B3 AlSb, substitutional molybdenum on the aluminum site, 1 in 16
functional: r2SCAN meta-GGA
lattice parameter a: 6.180 Å
⟨d_NN⟩ (dopant site, 4-fold coordination): 2.658 Å
ΔV/V (per-atom volumes): 0.172 %

La3GeN (P4/mbm), (100) surface, 10.5 Å film
functional: rev-vdW-DF2
calculated electronic band gap: 0.00 eV

TaMnCo2 (Fm-3m)
functional: DFT (PBEsol)
electronic density of states near the Fermi level (within about 0.4 eV): 0.758 states/eV per atom
degree of spin polarisation around E_F: 20.89 %
maximum spin magnetic moment on a single atom: 3.283 Bohr magnetons

InAl7P3As5 (Cm), neutral missing arsenic atom (site 3 of 5), 48-atom cell
functional: r2SCAN meta-GGA
calculated largest gap near E_F: 0.677 eV
calculated highest occupied to lowest unoccupied eigenvalue gap: 0.405 eV

NiAgAl2 (Fm-3m)
functional: EAM (force field)
volume per atom: 15.9 A^3/atom

CuAl5 (P4/mmm), (101) surface, 10.9 Å film
functional: r2SCAN meta-GGA
remark: doubtful
electronic density of states near the Fermi level (within about 0.2 eV): 0.347 states/eV per atom

(100)-oriented CrFe5Ni6 surface (C2/m), 6.1 Å film
functional: r2SCAN meta-GGA
electronic density of states near the Fermi level (within about 0.2 eV): 0.923 states/eV per atom
degree of spin polarisation around E_F: -44.17 %
maximum spin magnetic moment on a single atom: 3.067 Bohr magnetons

Sr2Cu3Se2O2 (I4/mmm)
functional: r2SCAN+D3(BJ)
remark: doubtful: a missing or small moment may come from starting with too little spin, or none
electronic density of states near the Fermi level (within about 0.4 eV): 0.272 states/eV per atom

(010)-oriented TiNbMoCo surface (Imm2), 4.3 Å film
functional: DFT (PBEsol)
calculated electronic band gap: 0.00 eV

RuOs2Pd4 (C2/m)
functional: PET-MAD-S 1.6 (machine-learned potential)
E_f: 0.20 eV per atom

Sc2GaAlAs4 (Amm2)
functional: DFT (PBEsol)
remark: doubtful
one-third of the trace of the high-frequency dielectric tensor: 10.83
long-wavelength index of refraction (isotropic average): 3.291

CdHgTe2 (P3121), neutral Te vacancy, 36-atom cell, from the pure elements
functional: r2SCAN meta-GGA
ΔE_f: 1.28 eV

CuC3NH4I (P-1)
functional: r2SCAN+D4+SOC
calculated electronic band gap: 1.08 eV

SrRhSn (P4/nmm)
functional: HSE06 hybrid DFT
remark: doubtful: it includes the strain energy of another functional's geometry
E_f: -0.73 eV per atom

orthorhombic LaGaO3, substitutional cobalt on the gallium site, 1 in 8
functional: r2SCAN meta-GGA
remark: doubtful: two programs disagree under PBEsol
total spin magnetic moment of the cell: 4 Bohr magnetons
maximum spin magnetic moment on a single atom: 3.031 Bohr magnetons

Pd5Ag (P4/mmm)
functional: r2SCAN meta-GGA
electronic density of states near the Fermi level (within about 0.2 eV): 1.594 states/eV per atom

Na5PuO6 (C2/m), neutral missing oxygen atom (site 1 of 2), 36-atom cell
functional: DD-r2SCANH
remark: doubtful
calculated largest gap near E_F: 3.190 eV

Hf3Zr3MnSn2 (P31m), neutral native tin interstitial, 27-atom cell
functional: r2SCAN meta-GGA
electronic density of states near the Fermi level (within about 0.4 eV): 0.688 states/eV per atom

ScInSe2 (R-3m), (11-20) surface, 7.7 Å film
functional: TASK
ionization potential: 4.68 eV

(001)-oriented Ba3CaMg surface (Cmcm), 9.3 Å film
functional: HISS
electronic density of states near the Fermi level (within about 0.2 eV): 1.201 states/eV per atom

(010)-oriented double perovskite La2ZnTiO6 surface, 8.4 Å film
functional: BEEF-vdW
remark: doubtful: it includes the strain energy of another functional's geometry
surface formation energy: 0.97 J/m^2

LiBa2GaS4 (P21/m), As substituting for S (site 1 of 3), 1 in 16
functional: DD-PBE0
calculated largest gap near E_F: 1.843 eV
calculated highest occupied to lowest unoccupied eigenvalue gap: 1.843 eV
total spin magnetic moment of the cell: 1 Bohr magnetons
maximum spin magnetic moment on a single atom: 0.350 Bohr magnetons
experimental value: undoped LiBa2GaS4 (P21/m): band gap = 3.54 eV (diffuse reflectance)

Ti2Cr2GaS8 (Imm2), substitutional selenium on the sulfur site (next to 2 Cr, 1 Ga and 1 Ti), 1 in 16
functional: r2SCAN meta-GGA
energy of substitution: 0.40 eV

YAsTe (P4/nmm), neutral antisite yttrium on the tellurium sublattice, 48-atom cell
functional: HISS
remark: doubtful: the cells may differ in a second way, such as a distortion that only some of them made, so their differences needn't come from the stated change
electronic density of states near the Fermi level (within about 0.4 eV): 0.139 states/eV per atom